First-principles data

Compound; Symmetry; Case; Functional; Formation enthalpy [eV per atom]; experiment
cubic cesium thallium manganese fluoride (Cs₂TlMnF₆); Fm3̄m, #225; -; PBE; -2.49; -
cubic rubidium barium cobalt fluoride (RbBaCoF₆); F4̄3m, #216; -; r²SCAN+U; -3.10; -
trigonal manganese thorium iodide (MnThI₆); P3̄1c, #163; -; r²SCAN+U+rVV10; -1.17; -
monoclinic Rb₂Be₃C₄N₈; C2, #5; -; r2SCAN; -0.59; -
rhombohedral cesium molybdenum fluoride (Cs₃Mo₂F₉); R3m, #160; -; r²SCAN+U; -2.92; -
TlLu6Sc5O18; P21/c; -; r2SCAN; -3.54; -
monoclinic mercury cadmium oxide (Hg₂CdO₂); C2/m, #12; -; r2SCAN; -0.66; -
cubic intermetallic MnFe₂Co; F4̄3m, #216; -; r2SCAN; 0.01; -
KH2PO4; P1; -; r²SCAN+rVV10; -1.95; KH2PO4 (I-42d): formation enthalpy -1568.3 kJ/mol (298 K)
rhombohedral K₃BP₂; R3̄c, #167; -; PBE; -0.41; -
Li2CaOs2O7; I4/mmm; -; r2SCAN; -1.78; -
monoclinic MnPb₂SiO₆; P2₁, #4; -; r²SCAN+U; -2.00; -
orthorhombic intermetallic Ca₂Pt₂Cd; Immm, #71; -; r2SCAN; -0.90; -
orthorhombic SiNF; Pmn2₁, #31; -; optB86b-vdW; -2.05; -
orthorhombic nickel tantalum telluride (NiTaTe₅); Cmcm, #63; -; r²SCAN+rVV10; -0.33; -
orthorhombic copper niobium sulfide (CuNb₂S₄); Pnnm, #58; -; r²SCAN+rVV10; -1.11; -
rhombohedral Y₂Li₃As₂P; R3̄m, #166; -; r²SCAN+rVV10; -1.33; -
orthorhombic hafnium nickel silicide (HfNi₄Si); Cmmm, #65; -; r2SCAN; -0.57; -
monoclinic nickel manganese chloride (Ni₃MnCl₈); P2/m, #10; -; r²SCAN+U; -1.19; -
rhombohedral lanthanum ruthenium iodide (La₈Ru₄I₃); R3̄m, #166; -; r²SCAN+rVV10; -0.69; -
cubic zirconium hydride (Zr₂H₃); Ia3̄d, #230; -; PBEsol; -0.57; -
cubic intermetallic RhAl; P2₁3, #198; -; r2SCAN; -0.98; RhAl (Pm-3m): formation enthalpy -212.7 kJ/mol (powder, direct synthesis calorimetry)
monoclinic SbCH₃Cl₂; Pm, #6; -; r²SCAN+rVV10; -0.46; -
monoclinic Mg(OH)₂·3H₂O; Cc, #9; -; r²SCAN+rVV10; -1.32; -
NaCl-type LaN; -; -; r2SCAN; -1.53; formation enthalpy -72 kcal/mol (NaCl type)
rhombohedral sodium bismuth ruthenium oxide (Na₂BiRuO₆); R3̄, #148; -; r2SCAN; -1.30; -
monoclinic manganese vanadium chloride (MnVCl₆); C2, #5; -; r²SCAN+U; -1.37; -
orthorhombic TaICl₃; Immm, #71; -; r²SCAN+rVV10; -1.36; -
Yb2Al3Sn3; Immm; -; r2SCAN; -0.34; -
MnAlSi; Amm2; -; PBE; -0.37; -
hexagonal calcium cadmium oxide (CaCdO₂); P6₃mc, #186; -; r²SCANh; -2.17; -
rhombohedral intermetallic Ca₄Y₂Mg₃Al₉; R3̄m, #166; nonmagnetic calculation; r2SCAN; -0.34; -